Computed values

## ordered Ta0.5Nb0.5P (Imm2, #44), +1.5% biaxial strain in (001), no Poisson relaxation
SevenNet-l3i5 (machine-learned potential) results
energy relative to the unstrained cell: 11.36 meV/atom
mean in-plane stress, positive in tension: 7.366 GPa

## ordered Hf0.5Zr0.5O2 (R-3m, #166)
DFT-PBEsol results
electron effective mass: 0.84 m_e

## KLaNb2O6 (P4/mmm)
SCAN results
remark: doubtful: it includes the strain energy of another functional's geometry
formation energy: -2.96 eV/atom

## CaMgSeTe (R3m, #160)
PET-OMat-S (machine-learned potential) results
lowest optical phonon at the zone centre (negative if imaginary): 85.54 cm⁻¹

## GaSc2BN4 (Pm, #6)
PET-OMat-S (machine-learned potential) results
formation energy: -1.05 eV/atom

## ordered WSe1.5S0.5, ultrathin sheet, isotropic in-plane strain of +2%
Stillinger-Weber (force field) results
lowest optical phonon at the zone centre (negative if imaginary): 118.7 cm⁻¹

## YAg (Cmcm, #63)
DFT-r2SCAN results
formation energy: -0.32 eV/atom
lab value: YAg (Pm-3m): formation enthalpy -53.6 kJ/mol

## KTaO2S (P4/mmm, #123), under 10 GPa
DFT-PBE results
lattice constant a: 3.968 Å
lattice constant c: 4.810 Å
density: 6.229 g/cm³
mean distance to the nearest neighbour: 2.233 Å
shortest distance from Ta to its first shell of neighbours: 1.984 Å
longest distance from Ta to its first shell of neighbours: 1.984 Å